| crystal | symmetry | case | functional | remark | top zone-centre optical mode [cm-1] | experimental value |
|---|---|---|---|---|---|---|
| monoclinic ordered Ge₀.₁₂₅Si₀.₈₇₅ | Pm, #6 | - | DFT (PBEsol) | without LO-TO splitting | 498 | - |
| tetragonal NbPbO₃ | I4/m, #87 | - | SevenNet-l3i5 (machine-learned potential) | doubtful: it relaxed to a cell whose proportions differ from the given one's by over 8%; without LO-TO splitting | 693 | - |
| CuPt-ordered InGaSb2 | R3m | -0.75% biaxial strain in the (0001) plane | DFT (PBEsol) | without LO-TO splitting | 207 | - |
| cubic InSr₃ | Fm3̄m, #225 | - | PW91 | without LO-TO splitting | 115 | - |
| B2NP | P3m1 | - | DFT (PBEsol) | without LO-TO splitting | 966 | - |
| AlSb | - | - | r2SCAN meta-GGA | without LO-TO splitting | 314 | highest zone-centre phonon = 319 cm⁻¹ (infrared reststrahlen reflectivity) |
| cubic TaBaO₃ | Pm3̄m, #221 | - | DFT (PBEsol) | without LO-TO splitting | 563 | - |
| Sn2SSe | R-3m | -3% biaxial strain in the (10-10) plane, other dimensions held | DFT-LDA | without LO-TO splitting | 202 | - |